Computed values

[optB86b-vdW] OsAgO4 (space group I-4, tetragonal): magnetization M = 0.11 μB/atom
[LAK] AlN (space group F-43m): mean atomic volume = 10.5 Å^3/atom [experimental value: AlN (P63mc): volume = 10.43 Å³/atom (diffraction)]
[r²SCAN] BaTa2As2O11 (space group R-3m, rhombohedral), under biaxial strain of -2.4% in the (11-20) plane: elastic strain energy = 8.719 meV per atom, avg. in-plane stress (+ = tension) = -3.852 GPa
[LDA] BaSr2MgO (space group P4/mmm, tetragonal) (remark: doubtful: the cell and its end members may not have kept one structure): formation energy referenced to the Pm-3m phases of Ba3MgO and Sr3MgO = -0.007 meV per atom
[r²SCAN] BaPbCl4 (space group P4/mmm, tetragonal): lowest zone-center optical phonon frequency (negative if imaginary) = 20.88 cm^-1, average ε∞ = 3.462, directionally averaged long-wavelength refractive index = 1.861, optical anisotropy Δn (ne − no) = -0.035
[optPBE-vdW] ScNbRh4 (space group F-43m, cubic) (remark: without LO-TO splitting): highest-frequency Γ mode without LO–TO splitting = 323 cm^-1
[r²SCAN] KCdSbBr5Cl (space group P1): me* = 1.02 m_e
[HSE06] NaCaAsO4 (space group I-4): theoretical direct gap Eg,dir = 5.806 eV
[SCAN] YScCu2 (space group Fm-3m): E_f = -0.31 eV per atom
[PBEsol] wurtzite CdSe (space group P63mc, hexagonal), +1.5% [11-20] uniaxial strain (remark: without LO-TO splitting): highest-frequency Γ mode without LO–TO splitting = 183 cm^-1
[r²SCAN] Cu2SiSe3 (space group Imm2, orthorhombic): calculated density = 5.239 g/cm^3, average nearest-neighbor distance ⟨dNN⟩ = 2.327 Å, lattice parameter a = 3.888 Å, lattice parameter b = 11.55 Å, lattice constant c = 5.536 Å, average distance from the Se site to its 4 nearest neighbors = 2.380 Å [experimental value: Cu2SiSe3 (β, monoclinic, Cc): density = 5.15 g/cm³]
[PBEsol] BaSrLuBiO6 (space group F-43m, cubic) (remark: doubtful: the cell and its end members may not have kept one structure): formation energy referenced to the Fm-3m phases of Ba2LuBiO6 and Sr2LuBiO6 = 1.949 meV per atom